1. TiAl3-type TaGa<sub>3</sub>: PET-OMat-S (machine-learned potential) volume 16.0 Å3/atom; vs experimental value: volume 16.05 Å³/atom (diffraction)
2. AlYO3 (P3m1), -1% biaxial strain in the (0001) plane: PBE volume 12.6 Å3/atom; vs experimental value: unstrained AlYO3 (P63/mmc): volume 12.34 Å³/atom (diffraction)